We ran DFT-r2SCAN on MgZnO2 in P-4m2 (-0.75% biaxial strain in the (001) plane) (remark: without LO-TO splitting) and found that its ω_max(Γ) is 547 cm^-1. When ordered Hf₀.₅Ti₀.₅C in Cmmm is calculated with DFT (LDA) (remark: without LO-TO splitting), the ω_max(Γ) is 686 cm^-1. We ran DFT-PBEsol on t-HfO₂ (ε = +3% along [001], all other strain components zero) (remark: without LO-TO splitting) and found that its ω_max(Γ) is 672 cm^-1. In the lab, unstrained HfO2 (monoclinic, P21/c) shows a highest zone-centre phonon of 774 cm⁻¹ (highest Raman-active mode, Raman spectroscopy). When ordered GaAs₀.₅Sb₀.₅ in P3m1 is calculated with PET-OMat-S (machine-learned potential) (remark: without LO-TO splitting), the ω_max(Γ) is 233 cm^-1. We ran PW91 on rock-salt VN in Fm-3m (remark: without LO-TO splitting) and found that its ω_max(Γ) is 360 cm^-1. We ran SevenNet-l3i5 (machine-learned potential) on CuAu-ordered InGaP2 in P-4m2 (remark: without LO-TO splitting) and found that its ω_max(Γ) is 335 cm^-1. Measurements on InGaP2 (alloy, F-43m) find a highest zone-centre phonon of 372 cm⁻¹ (infrared transmission). We ran PBE+D4 on tetradymite-type Sb2SeTe2 in R-3m (remark: without LO-TO splitting) and found that its ω_max(Γ) is 181 cm^-1. Experimentally, Sb2SeTe2 (R-3m) has a highest zone-centre phonon of 168 cm⁻¹ (rhombohedral tetradymite-type, 300 K, polarised micro-Raman). We ran DFT-PBEsol on half-Heusler TiPtGe (uniaxially strained by +1.6% along [001]) (remark: without LO-TO splitting) and found that its ω_max(Γ) is 249 cm^-1. When Fe3Co2O5 in R-3m is calculated with PET-OMat-S (machine-learned potential) (remark: doubtful: it relaxed to a cell whose proportions differ from the given one's by over 8%; without LO-TO splitting), the ω_max(Γ) is 523 cm^-1. When Sb2Se2Te in R3m (+3% biaxial strain in the (0001) plane) is calculated with PBE+D3(BJ) (remark: without LO-TO splitting), the ω_max(Γ) is 179 cm^-1. We ran PET-OMat-S+D3(BJ) (machine-learned potential) on MgPbCl₂Br₂ in Cm (remark: without LO-TO splitting) and found that its ω_max(Γ) is 257 cm^-1. We ran DFT-PBE on Al2PN in P-4m2 (remark: without LO-TO splitting) and found that its ω_max(Γ) is 508 cm^-1. We ran PBE+D3(BJ) on ordered GaTe₀.₅Se₀.₅ in R3m (pressure: 8 GPa) (remark: without LO-TO splitting) and found that its ω_max(Γ) is 330 cm^-1. We ran DFT-PBEsol on ordered BaHf₀.₅Zr₀.₅O₃ in P4/mmm (uniaxially strained by -0.5% along [110]) (remark: without LO-TO splitting) and found that its ω_max(Γ) is 732 cm^-1. When SbBAs2 in P-3m1 is calculated with DFT (LDA) (remark: without LO-TO splitting), the ω_max(Γ) is 815 cm^-1. We ran SevenNet-l3i5 (machine-learned potential) on BaSnTi₂O₆ in P4/mmm (remark: without LO-TO splitting) and found that its ω_max(Γ) is 658 cm^-1.